C10H14CoN8O2 (P-1): calculated and measured properties

Volume
- calculated, r²SCAN+rVV10: 9.6 Å³/atom
- expt.: 10.46 Å³/atom (293 K, diffraction)
- expt.: 10.48 Å³/atom (150 K, diffraction)